First-principles data

Within DFT (r2SCAN), the (011) surface of Y6Pt2C in P21/c is found to have a work function φ of 3.33 eV.
Within r²SCAN+rVV10, the (2 1 1) c-boron phosphide surface (remark: may be polar) is found to have a surface energy σ of 2.67 J m-2.
Rb3CuO2 in P41212 was studied in hybrid DFT (HSE06), where its volume equals 24.2 Å^3/atom. When Rb3CuO2 (P21/c) is measured, the volume is 23.79 Å³/atom (diffraction).
Within DFT (r2SCAN), Sr3Zn2Bi4 in C2/m is found to have a density ρ of 7.10 g/cc, a formation energy with respect to competing phases of 22 meV/atom, an E<sub>coh</sub> per atom of 2.64 eV/atom and a total density of states (TDOS) at E<sub>F</sub> of 0.18 per eV per atom.
Within r²SCAN+rVV10, tetragonal thallium mercury tin sulfide Tl<sub>2</sub>HgSnS<sub>4</sub> in No. 121 is found to have a heat of formation of -0.43 eV/atom.
the (11-22) Ni2In-type calcium fluoride surface in No. 194 was studied in r²SCAN+rVV10 (remark: perhaps lowered by a distortion), where its surface energy σ equals 0.42 J m-2. Experimentally, CaF2 (phase not stated) has a surface energy of 0.45 J/m² (78 K).
Within DFT (r2SCAN), tetragonal Mn-Pd compound MnPd<sub>19</sub> in No. 123 is found to have a density ρ of 11.54 g/cc, a formation energy with respect to competing phases of 2 meV/atom, an E<sub>coh</sub> per atom of 4.13 eV/atom and a total density of states (TDOS) at E<sub>F</sub> of 1.27 per eV per atom.
Within HSE06+D3, ilmenite AgSbO3 in R-3 is found to have a calculated smallest valence-to-conduction band separation at the same k-point of 1.97 eV, a density ρ of 6.84 g/cc and a formation energy with respect to competing phases of 19 meV/atom. Measurements on AgSbO3 (Fd-3m) find a band gap of 2.3 eV (powder, spectroscopic ellipsometry).
Within r²SCAN+rVV10, tetragonal Ba<sub>4</sub>In<sub>2</sub>O<sub>6</sub>(O<sub>2</sub>) in No. 123 is found to have a density ρ of 6.20 g/cc, a formation energy with respect to competing phases of 38 meV/atom and an E<sub>coh</sub> per atom of 5.02 eV/atom.
AgInTe2 in I-42d was studied in r²SCAN+rVV10, where its lattice contribution to the thermal conductivity along a at 300 K (Boltzmann transport, r2SCAN functional) equals 1.51 W/m·K, its lattice contribution to the thermal conductivity along b at 300 K (Boltzmann transport, r2SCAN meta-GGA) equals 1.51 W/m·K, its κ<sub>L</sub>,c(300 K) from DFT (r2SCAN) + phonon BTE equals 1.67 W/m·K, its cutoff MFP giving half of the total lattice thermal conductivity at 300 K by the BTE with the r2SCAN meta-GGA equals 85.4 nm, its isotopically pure average lattice thermal conductivity at 300 K (r2SCAN, BTE) equals 1.57 W/m·K and its four-phonon scattering fraction for heat-carrying modes at 300 K from the Boltzmann transport equation with r2SCAN equals 35.0 %. In the lab, it shows a thermal conductivity of 0.015 W/(cm K) (chalcopyrite) and a thermal conductivity of 1.55 W/(m K) (chalcopyrite).
Within DFT (PBEsol), Sr3Pd2Au3 in Cmcm (wavelength: 633, thickness: 10) is found to have a lowest plasma energy E<sub>p</sub> over electric-field directions of 2.64 eV, a ratio of the second-largest to the largest principal plasma energy of 0.85, a reflectivity at 633 nm of 47 %, a quasi-static Q<sub>LSPR</sub> (−ε<sub>1</sub>/ε<sub>2</sub>) at 633 nm of 0.09, a color coordinate L* of 73 and a red–green coordinate a* of -1.
orthorhombic dichromium carbide in No. 58 was studied in DFT (r2SCAN), where its net spin moment equals 0.00 μ_B/atom.